Calculated properties

## NaLuS2 [R-3m], (11-20) surface, 7.6 Å film
DFT (r2SCAN) results
CBM depth below vacuum: 2.34 eV

## AlBN2 [P-4m2]
DFT-PBE results
calculated largest gap near E_F: 3.078 eV
calculated E_LUMO − E_HOMO: 3.078 eV

## InI [Cmcm, orthorhombic]
MACE-MPA-0 (machine-learned potential) results
volume: 40.1 A^3/atom
experiment: volume 37.35 Å³/atom (diffraction)

## ordered GaSe0.5S0.5 [P-3m1, trigonal], freestanding sheet, 2-layer slab
PBE+D3(BJ) results
VBM depth below vacuum: 5.60 eV

## NbAlBa2O6 [P4/mmm, tetragonal]
HSE06@PBE results
calculated band gap E_g: 2.38 eV

## InAs, (110) thin film, around 11 angstroms thick, outermost arsenic swapped out for antimony
hybrid DFT (HSE06) results
calculated direct band gap: 1.087 eV

## SnPbSe2 [P4/mmm, tetragonal]
rev-vdW-DF2 results
calculated band gap E_g: 0.00 eV

## Ga2InAsP2 [Cc, monoclinic]
DFT (r2SCAN) results
volume: 22.7 A^3/atom

## Ti2O, (10-10) thin film, around 10 angstroms thick, outermost titanium swapped out for cobalt
DFT-PBE results
work function Φ: 3.76 eV

## NiCo2Si6 [P-3m1, trigonal]
DFT-PBE results
cell parameter a: 3.791 Å
unit-cell parameter c: 9.349 Å

## Al4P2AsSb [R3m, rhombohedral], (11-20) surface plane, 10.1 Å slab
PBEsol+D3(BJ) results
VBM depth below vacuum: 4.92 eV

## hcp Co [P63/mmc], (10-10) surface, 8.6 Å film
DFT-PBE results
net magnetization: 1.68 Bohr magnetons per atom

## FeNi [C2/m, monoclinic], (100) surface plane, 4.1 Å slab
DFT (r2SCAN) results
remark: doubtful: it includes the strain energy of another functional's geometry
γ_surf: 2.03 J/m^2

## ordered Hg0.5Zn0.5O [P3m1, trigonal]
DFT-PBEsol results
cell parameter a: 3.324 Å
unit-cell parameter c: 5.922 Å

## ordered Si0.5Ge0.5 [Pmc21, orthorhombic], neutral germanium-on-silicon antisite (GeSi) (next to 3 Ge and 1 Si), 24-site supercell, μ_Ge at the Ge-rich limit
DFT (LDA) results
defect formation energy: 0.02 eV

## Si3GeO8 [C2], neutral Si vacancy (site 1 of 2), 24-atom cell
PBEsol+D3(BJ) results
net spin magnetic moment per cell: 4 μ_B
largest on-site spin moment: 0.595 μ_B

## Bi2SeTe2 [R3m, rhombohedral], freestanding sheet, thickness 1 layer
PBE+D3(BJ) results
cleaving energy: 0.46 J/m^2

## rock-salt YSb [Fm-3m], (001) surface, 9.2 Å film
DFT-PBEsol results
work function Φ: 3.98 eV

## BiSbSeTe2 [P1, triclinic], magnesium replacing bismuth (MgBi) (next to 1 Se and 5 Te), 1-in-6 replacement
PBE+D3 results
remark: doubtful: it includes the strain energy of another functional's geometry
substitution energy E_sub: -0.98 eV

## AgInTe2 [P-421m, tetragonal], (100) surface plane, 3.7 Å slab
DFT (r2SCAN) results
remark: doubtful: it includes the strain energy of another functional's geometry
γ_surf: 0.27 J/m^2

## Hf2ZrCN [R3m], B substituting for N, 1 in 7
LAK results
remark: doubtful: the average over energy may be far from the value at the Fermi level itself, and can even change the other way
electronic density of states near the Fermi level (within about 0.4 eV): 0.450 states/eV per atom

## SnGeTe2 [P4/mmm], neutral Ge vacancy, 32-atom cell
DFT-PBEsol results
average nearest-neighbor outward relaxation at the defect site: 0.079 Å
greatest distance moved by any host atom: 0.080 Å

## Zr3Ge3N8 [R3, rhombohedral], neutral germanium vacancy (VGe), 28-site supercell, all Δμ = 0 relative to the elemental phases
SevenNet-l3i5 (machine-learned potential) results
defect formation energy: 4.24 eV

## SnZrS4 [Imma, orthorhombic], (110) surface plane, 5.1 Å slab
HSE06@PBE results
CBM depth below vacuum: 4.66 eV

## orthorhombic PdSi, (010) surface plane, 6.9 Å slab
DFT-PBE results
work function Φ: 4.62 eV

## Li2BaGeS4 [I-42m, tetragonal], neutral barium vacancy (VBa), supercell of 32 atoms
optB88-vdW results
remark: doubtful: the moment doesn't fit the electron count, so bands are partly filled on this k-mesh
calculated largest gap near E_F: 2.384 eV
calculated E_LUMO − E_HOMO: 0.000 eV
experiment: undoped Li2BaGeS4 (tetragonal, I-42m): band gap 3.66 eV

## InTe [P-6m2, hexagonal], freestanding sheet, thickness 1 layer
HSE06@PBE results
VBM depth below vacuum: 5.80 eV

## WSnLi2O6 [R3, rhombohedral], neutral tungsten vacancy (VW), supercell of 40 atoms
DFT-PBEsol results
remark: doubtful
net spin magnetic moment per cell: 6.001 μ_B

## beta-Ag2Te, (001) surface plane, 11.6 Å slab
DFT-PBE results
work function Φ: 4.19 eV

## Hf2CN [R-3m, rhombohedral], neutral nitrogen vacancy (VN), supercell of 28 atoms
DFT-PBE results
electronic density of states near the Fermi level (within about 0.4 eV): 0.215 states/eV per atom

## 1T-NiTe2 [P-3m1, trigonal], neutral tellurium-on-nickel antisite (TeNi), supercell of 27 atoms
revPBE results
remark: doubtful
electronic density of states near the Fermi level (within about 0.4 eV): 0.508 states/eV per atom

## GaIn2P3 [Imm2, orthorhombic], neutral gallium vacancy (VGa), 30-site supercell, all Δμ = 0 relative to the elemental phases
DFT (LDA) results
remark: doubtful: it includes the strain energy of another functional's geometry
defect formation energy: 4.44 eV